Simulation summary

Compound & Symmetry & Case & Functional & Result & measured \\
\hline
PtCa₂H₄ & #139 & - & DFT-HSE06 & calculated smallest direct gap 1.078 eV; hole mass (harmonic mean over directions) 0.323 m_e & - \\
wurtzite ZnTe & P63mc & - & HLE17 & calculated smallest direct gap 1.837 eV & ZnTe (P63mc): band gap = 2.3 eV (nanostructure, micro-photoluminescence of single nanowires at room temperature) \\
Al₄P₂AsSb & #82 & - & LAK & calculated smallest direct gap 1.884 eV & - \\
Sc₂O₂Se & #164 & uniaxial strain ∥ [0001]: -3%, transverse dimensions constant & LC-ωPBE & calculated smallest direct gap 7.777 eV; energy relative to the unstrained cell 11.46 meV/atom; uniaxial stress, positive in tension -8.544 GPa & - \\
SnGeSi₄ & #119 & - & DFT-HSE06 & calculated smallest direct gap 0.862 eV & - \\
alpha-Bi₂SeO₅ & - & biaxially strained by +4.5% in the (001) plane & M06-HF & calculated smallest direct gap 10.58 eV & - \\
ZnCd₅SSe₅ & #146 & +1% (0001) biaxial strain, out-of-plane dimension fixed & PBEsol+D3 & calculated smallest direct gap 0.776 eV & - \\
Ca₂PF & #59 & biaxially strained by +3% in the (001) plane & r2SCANh & calculated smallest direct gap 2.186 eV; energy relative to the unstrained cell 12.51 meV/atom; mean in-plane stress, positive in tension 2.985 GPa & - \\